Simulation summary

We ran PET-OMat-S (machine-learned potential) on tetragonal Ni1 Si2 Ti1 Y2 (#115) and found that its volume is 19.0 Å³/atom. We ran DFT-r2SCAN on Ge3Sn4C3 (R3m) (at 10 GPa) and found that its lattice constant a is 3.212 Å, its lattice constant c is 58.02 Å, its density is 7.002 g/cm³, its mean distance to the nearest neighbour is 2.142 Å, its shortest distance from Sn to its first shell of neighbours is 2.132 Å and its longest distance from Sn to its first shell of neighbours is 3.212 Å. Experimentally, F1 S1 Sm1 (P4/nmm) at ambient pressure has a band gap of 2.53 eV (optical absorption edge). When tetragonal F1 S1 Sm1 (#129) (external pressure of 4 GPa) is calculated with mTASK, the calculated band gap is 0.00 eV. We ran DFT-HSE06 on cubic double perovskite strontium aluminum tantalate ((110) biaxial strain, ε = +1%) and found that its onset of strong absorption (10 per μm) is 5.473 eV, its reflectance at 589 nm is 11.62 %, its refractive index at 589 nm is 2.034, its extinction coefficient at 589 nm is 0.000, its refractive index at 193 nm is 2.175 and its extinction coefficient at 193 nm is 1.615. We ran DFT-r2SCAN on NbRu3 (I4/mmm) (-1.2% uniaxial strain along [001]) and found that its mean transverse strain is 0.436 %. We ran DFT-r2SCAN on tetragonal Ca1 Se4 Sr1 (#125) and found that its calculated band gap is 0.86 eV. When orthorhombic Nb6 Ta1 Zr1 (#38) (+1.2% shear deformation between [001] and [010]) is calculated with TASK, the density of states within about 0.2 eV of the Fermi level is 1.330 states/eV per atom. When cubic Cs3 F6 Lu1 (#225) is calculated with DFT-r2SCAN, the mean electron effective mass is 0.47 m_e. When hexagonal Co3 Ni1 (#194) is calculated with OFR2, the density of states within about 0.2 eV of the Fermi level is 0.603 states/eV per atom, the spin polarisation near the Fermi level is -50.03 % and the largest spin moment on one atom is 1.688 μB. As measured, CaC2 (I4/mmm) has a = 3.87, c = 6.37 Å (C11, CaC2 type, form stable below 480 C) and a density of 2.22 g/cm³ (specific gravity). We ran DFT-PBEsol on tetragonal calcium carbide (#139) and found that its lattice constant a is 3.825 Å, its lattice constant c is 6.346 Å, its density is 2.293 g/cm³, its mean distance to the nearest neighbour is 1.688 Å and its shortest distance from Ca to another atom is 2.542 Å. When monoclinic silicon disulfide (#14) is calculated with r2SCANh+SOC, the calculated smallest direct gap is 4.123 eV. When orthorhombic Au1 In1 Ni1 Pd1 (#47) is calculated with DFT-PBEsol, the elastic Debye temperature is 298.7 K. We ran PBEsol+DMFT on trigonal Ba1 Ir1 O6 Rh1 (#149) (external pressure of 2 GPa) and found that its calculated band gap is 0.00 eV. We ran vdW-DF-cx on monoclinic Cr1 Pt3 Se8 (#12) (remark: doubtful: it includes the strain energy of another functional's geometry) and found that its formation energy is -0.36 eV/atom. We ran DFT-PBEsol on trigonal Cd6 S7 Se1 Sn2 (#156) (remark: doubtful) and found that its hole mass (harmonic mean over directions) is 0.400 m_e. As measured, Rb1 Sc5 Te8 (C2/m) has a = 21.306, b = 4.139, c = 10.22 Å (on the paper's own axes). When monoclinic Rb1 Sc5 Te8 (#12) (-1% [100] uniaxial strain) is calculated with DFT-r2SCAN, the lattice constant a is 21.31 Å, the lattice constant b is 4.193 Å, the lattice constant c is 10.37 Å, the density is 4.923 g/cm³, the mean distance to the nearest neighbour is 2.962 Å and the shortest distance from Rb to its first shell of neighbours is 3.937 Å.